At the DFT (r2SCAN) level, triclinic TaFeAl$_2$ (space group P1, triclinic) shows a volume of 14.4 Å³ per atom. At the r2SCAN+U+rVV10 level, orthorhombic Ni$_2$Al$_2$O$_5$ (space group Pmma, orthorhombic) shows a volume of 9.2 Å³ per atom. According to DFT (r2SCAN), monoclinic Cu$_3$TaO$_4$ (space group C2/c, monoclinic) has a volume of 12.9 Å³ per atom. At the DFT (r2SCAN) level, orthorhombic YWN$_3$ (space group Cmme, orthorhombic) shows a volume of 20.5 Å³ per atom. According to DFT (r2SCAN), SrScZrN3 (space group Pmmn) has a volume of 14.7 Å³ per atom. According to DFT (r2SCAN), monoclinic Mg$_2$Ti$_3$ (space group C2/m, monoclinic) (non-spin-polarized) has a volume of 19.0 Å³ per atom. At the DFT (r2SCAN) level, Ti$_2$ZnBaN$_4$ (space group Pc, No. 7) shows a volume of 13.8 Å³ per atom. At the DFT (r2SCAN) level, orthorhombic Ba$_2$NiAs$_2$ (space group Cmce, orthorhombic) shows a volume of 29.8 Å³ per atom. At the DFT (r2SCAN) level, tetragonal Zr$_2$Fe shows a volume of 19.0 Å³ per atom. Experiment gives it a volume of 19.01 Å³/atom (diffraction). At the DFT (r2SCAN) level, CoNi4 (space group R-3m) shows a volume of 10.6 Å³ per atom. At the DFT (r2SCAN) level, Cu2MoO5 (space group C2/m) shows a volume of 13.3 Å³ per atom. According to r2SCAN+rVV10, hexagonal KAlSiAs$_2$ (space group P6$_3$mc, hexagonal) has a volume of 24.4 Å³ per atom. At the r2SCAN+rVV10 level, AgPtSe2 (space group C2/m) shows a volume of 20.2 Å³ per atom. According to DFT (r2SCAN), orthorhombic AlOsO$_4$ (space group Cmmm, orthorhombic) has a volume of 9.9 Å³ per atom. At the DFT (r2SCAN) level, orthorhombic SrW$_4$Ge (space group Pmm2, orthorhombic) shows a volume of 20.5 Å³ per atom. At the r2SCAN+U level, orthorhombic MnScTiO$_5$ (space group Pbca, orthorhombic) shows a volume of 12.1 Å³ per atom. At the vdW-DF-cx level, orthorhombic Zn$_2$NI (space group Pnma, orthorhombic) shows a volume of 19.5 Å³ per atom. At the DFT (r2SCAN) level, orthorhombic Ba$_3$Y$_2$P$_4$ (space group Cmcm, orthorhombic) shows a volume of 31.7 Å³ per atom. At the DFT (r2SCAN) level, Cu7O3 (space group P4/mmm) shows a volume of 13.7 Å³ per atom. According to DFT (r2SCAN), rhombohedral TlAgF$_4$ (space group R$\bar{3}$m, rhombohedral) has a volume of 14.4 Å³ per atom. At the r2SCAN+U level, cubic nickel monoxide shows a volume of 9.2 Å³ per atom. When NiO (Fm-3m) is measured, the volume is 9.11 Å³/atom (diffraction). According to r2SCAN+U, orthorhombic Mg$_3$Ni$_2$Mn$_3$O$_8$ (space group C222, orthorhombic) has a volume of 9.9 Å³ per atom. According to r2SCAN+rVV10, Mg4In14Sb17 (space group Imm2) has a volume of 33.9 Å³ per atom. At the hybrid DFT (HSE06) level, monoclinic MoSiO$_4$ (space group C2/m, monoclinic) shows a volume of 9.2 Å³ per atom. At the r2SCAN+U+rVV10 level, triclinic FeReF$_7$ (space group P$\bar{1}$, triclinic) shows a volume of 13.4 Å³ per atom. At the r2SCAN+rVV10 level, monoclinic ZnAl$_2$GeSe$_6$ (space group C2, monoclinic) shows a volume of 24.4 Å³ per atom. According to DFT (r2SCAN), triclinic SrCuScF$_6$ (space group P1, triclinic) has a volume of 13.6 Å³ per atom. At the r2SCAN+rVV10 level, MgWMo2Se6 (space group C2/c) shows a volume of 20.4 Å³ per atom. According to DFT (r2SCAN), Ag2SiO5 (space group P2) has a volume of 14.9 Å³ per atom. At the DFT (r2SCAN) level, tetragonal Cs$_4$RbAu$_5$ (space group I4/m, tetragonal) shows a volume of 46.9 Å³ per atom. According to DFT (r2SCAN), monoclinic SrHf$_2$CoP$_4$ (space group P2$_1$/m, monoclinic) has a volume of 19.8 Å³ per atom. At the DFT (r2SCAN) level, tetragonal AgMg$_2$F$_6$ (space group P4$_2$/mnm, tetragonal) shows a volume of 12.0 Å³ per atom.